Calculated properties

With PBEsol+D3(BJ), we obtain for Ga2TeSe in P-3m1 (+2.4% biaxial strain in the (0001) plane) a mean atomic volume of 27.0 Å3/atom.

Calculations on AsSbSe$_{3}$ in Pnma with PET-OMat-S+D3(BJ) (machine-learned potential) yield a mean atomic volume of 25.1 Å3/atom.

Calculations on GeBi2Sb2Te7 in P-3m1 with DFT-LDA yield a mean atomic volume of 30.8 Å3/atom.

Calculations on 6H-ZnS in P63mc (started as P63mc (form 2)) with PET-OMAD-S (machine-learned potential) yield a mean atomic volume of 19.2 Å3/atom. Experiment gives ZnS (4-layer polytype, P63mc) a volume of 19.81 Å³/atom (diffraction).

Calculations on Rb2Cs2PCl in R-3m with DFT-LDA yield a mean atomic volume of 41.5 Å3/atom.

Calculations on rhombohedral GeSe with DFT-LDA yield a mean atomic volume of 21.2 Å3/atom. In the lab, GeSe (Pnma) shows a volume of 22.91 Å³/atom (diffraction).

Calculations on Sr$_{2}$SnZrO$_{6}$ in Pmm2 (at 12 GPa) with rigid-ion Morse (force field) (remark: doubtful) yield a mean atomic volume of 13.1 Å3/atom.

With SevenNet-l3i5 (machine-learned potential), we obtain for Sn$_{5}$Pb$_{4}$Si in R3m (remark: doubtful: it relaxed to a cell whose proportions differ from the given one's by over 8%) a mean atomic volume of 36.7 Å3/atom.

With PBE+D3, we obtain for LuInGa$_{2}$O$_{6}$ in P$\bar{3}$m1 (-1% biaxial strain in the (0001) plane) a mean atomic volume of 12.0 Å3/atom.

With PBE+D3(BJ), we obtain for Ta3NbS8 in Pmm2 (-0.5% biaxial strain in the (010) plane) a mean atomic volume of 18.2 Å3/atom.

With MACE-MPA-0 (machine-learned potential), we obtain for Al$_{2}$InGa$_{3}$Sb$_{6}$ in P31m (+1.2% biaxial strain in the (0001) plane) a mean atomic volume of 31.3 Å3/atom.

Calculations on HfSe2SnTe2 in C2, monoclinic (ε_[100] = -0.75%, uniaxial) with PET-MAD-S 1.6+D3(BJ) (machine-learned potential) yield a mean atomic volume of 34.5 Å3/atom.

With DFT (PBEsol), we obtain for CdBe$_{4}$S$_{5}$ in R3m a mean atomic volume of 16.0 Å3/atom.

With DFT (PBE), we obtain for In$_{2}$O in Pn$\bar{3}$m a mean atomic volume of 22.7 Å3/atom.

Calculations on sellaite (MgF$_{2}$) (-2.4% biaxial strain in the (001) plane) with PET-OMAD-S (machine-learned potential) yield a mean atomic volume of 10.6 Å3/atom. In the lab, unstrained MgF2 (P42/mnm) shows a volume of 10.88 Å³/atom (diffraction).

With DFT-LDA, we obtain for Se in C2/m a mean atomic volume of 21.3 Å3/atom. In the lab, Se (P21/c) shows a volume of 29.81 Å³/atom (299 K, diffraction).

Calculations on NbWSi4 in Amm2 (+2.25% biaxial strain in the (010) plane) with DFT (PBE) yield a mean atomic volume of 14.8 Å3/atom.

With r²SCAN+rVV10, we obtain for TiMo$_{2}$Co$_{2}$Si$_{3}$ in Cmcm (at 2 GPa) a mean atomic volume of 12.8 Å3/atom.

With DFT (r2SCAN), we obtain for HgGa$_{2}$S$_{4}$ in Ama2 (-1.2% biaxial strain in the (001) plane) a mean atomic volume of 22.8 Å3/atom. As measured, unstrained HgGa2S4 (I-4) has a volume of 22.21 Å³/atom (diffraction).

Calculations on Ga$_{2}$PAs in Cm (+1.5% uniaxial strain along [100]) with DFT (PBEsol) yield a mean atomic volume of 21.5 Å3/atom.

Calculations on BaSnZr$_{2}$O$_{6}$ in Pmm2 (+0.5% biaxial strain in the (001) plane) with DFT (r2SCAN) yield a mean atomic volume of 14.8 Å3/atom.

With MACE-MPA-0 (machine-learned potential), we obtain for V$_{8}$CN in P4/mmm (at 3 GPa) a mean atomic volume of 12.3 Å3/atom.

Calculations on Ga2AlNSb2 in I-4m2 (-1% biaxial strain in the (110) plane) with PET-MAD-S 1.6 (machine-learned potential) yield a mean atomic volume of 21.9 Å3/atom.

With PET-OMat-S (machine-learned potential), we obtain for fluorite-type LaH$_{2}$ a mean atomic volume of 15.1 Å3/atom. When LaH2 (Fm-3m) is measured, the volume is 15.09 Å³/atom (diffraction).

With CHGNet 0.3.0+D3(BJ) (machine-learned potential), we obtain for Sc3InN4 in Pm-3m a mean atomic volume of 11.4 Å3/atom.

Calculations on ZnSn3 in P63/mmc with DFT (r2SCAN) yield a mean atomic volume of 24.3 Å3/atom.

With DFT (PBE), we obtain for KLaTi$_{2}$O$_{6}$ in Amm2 a mean atomic volume of 12.3 Å3/atom.

With rigid-ion Morse (force field), we obtain for Cu2O in Pn-3m (-0.75% uniaxial strain along [001]) a mean atomic volume of 13.0 Å3/atom. As measured, unstrained Cu2O (Pn-3m) has a volume of 12.96 Å³/atom (diffraction).

With DFT (PBE), we obtain for Ba$_{3}$Cd$_{2}$As$_{4}$ in C2/m (-2.4% uniaxial strain along [010]) a mean atomic volume of 30.4 Å3/atom. In the lab, unstrained Ba3Cd2As4 (C2/m) shows a volume of 29.56 Å³/atom (296 K, diffraction).

With CHGNet 0.3.0 (machine-learned potential), we obtain for Fe$_{3}$Sn in Pm$\bar{3}$m a mean atomic volume of 13.9 Å3/atom. When Fe3Sn (P63/mmc) is measured, the volume is 13.98 Å³/atom (diffraction).

Calculations on zabuyelite (Li$_{2}$CO$_{3}$) (-0.75% biaxial strain in the (100) plane) with DFT (PBE) yield a mean atomic volume of 10.0 Å3/atom. Experiment gives unstrained Li2CO3 (C2/c) a volume of 9.88 Å³/atom (diffraction).

Calculations on TeSe$_{5}$ in C2 (+2.4% biaxial strain in the (001) plane) with PBE+D3(BJ) yield a mean atomic volume of 26.3 Å3/atom.